| compound | space group | method | remark | result | experiment |
|---|---|---|---|---|---|
| orthorhombic LaPtGe2 | Cmcm, No. 63 | DFT (r2SCAN) | - | E_form -1.01 eV/atom | - |
| monoclinic Hg2WO4 (mercurous tungstate) | C2/c, No. 15 | r²SCAN+rVV10 | - | electron effective mass m* 0.53 m_e | - |
| tetragonal DyAu2Al2 | P4/nmm, No. 129 | linear response in r²SCAN | - | λ 0.47 | - |
| tetragonal HfMo2O8 (hafnium molybdate) | I-4m2, No. 119 | DFT (r2SCAN) | - | E_form -2.42 eV/atom | - |
| cubic NaScO2 | Fd-3m, No. 227 | r²SCAN+rVV10 | - | E_form -3.15 eV/atom | - |
| monoclinic TaSbO4 | P21/c, No. 14 | DFT (r2SCAN) | - | E_form -2.38 eV/atom | - |
| PbAs2O6 | P-31m | hybrid DFT (HSE06) | - | E_form -1.28 eV/atom | - |
| pyrite-type CdS2 | Pa-3 | DFT (r2SCAN) | - | electron effective mass m* 0.64 m_e | - |
| rhombohedral BaSrPt | R3m, No. 160 | isotropic Eliashberg theory in PBEsol | - | superconducting critical temperature Tc from the isotropic Eliashberg equations 0.0 K | - |
| defect chalcopyrite CdAl2Se4 | I-4 | rev-vdW-DF2 | - | average volume per atom 25.7 Å³ per atom | volume 25.20 Å³/atom (diffraction) |
| tetragonal BeInGaSe4 | I-4, No. 82 | DFT (r2SCAN) | - | density 5.02 g/cm³; energy above the lowest-energy combination of other phases 2 meV atom⁻¹; cohesive energy 3.51 eV/atom | - |
| rock-salt nickel hydride | - | DFT (r2SCAN) | - | electron-phonon resistivity at 300 K 5.1 μΩ cm | - |
| monoclinic K2Ti4O9 (potassium tetratitanate) | C2/m, No. 12 | the Bethe-Salpeter equation (on r²SCAN's bands, from G0W0's gap) | - | calculated first bright exciton energy (based on the G0W0 gap) 4.55 eV | - |
| hexagonal LaMg3Zn2 | P6/mmm, No. 191 | DFT (PBEsol) | - | E_form -0.15 eV/atom | - |
| tetragonal Cu3AuB4Se8 | P-4, No. 81 | r²SCAN+rVV10 | - | E_form -0.12 eV/atom | - |
| orthorhombic LiZnGa | Pnma, No. 62 | DFT (r2SCAN) | - | density 5.27 g/cm³; cohesive energy 2.20 eV/atom; electronic DOS g(EF) 0.176 per eV per atom | - |
| rhombohedral Ba2NI | R3m, No. 160 | r²SCAN+rVV10 | - | average volume per atom 31.0 Å³ per atom | - |
| PbTeI6 | R-3 | hybrid DFT (HSE06) | - | calculated direct band gap 1.50 eV | - |
| CsP2ON3 | Ima2 | hybrid DFT (HSE06) | - | calculated direct band gap 5.48 eV | - |
| orthorhombic KZnScTe3 | Amm2, No. 38 | DFT (r2SCAN) | - | average volume per atom 32.4 Å³ per atom | - |
| orthorhombic Zn2(TeO3)Cl2 | Pccn, No. 56 | r²SCAN+rVV10 | without LO-TO splitting | highest-frequency Γ mode without LO–TO splitting 798 cm^-1 | - |
| cubic Y4CdTe3 | Pm-3m, No. 221 | r²SCAN+rVV10 | - | E_form -1.23 eV/atom | - |
| NbNi2Si2 | I4/mmm | DFT (r2SCAN) | - | average volume per atom 12.8 Å³ per atom | - |
| hexagonal KAs4O6Br | P6/mmm, No. 191 | vdW-DF-cx | - | average volume per atom 17.9 Å³ per atom | volume 17.91 Å³/atom (diffraction) |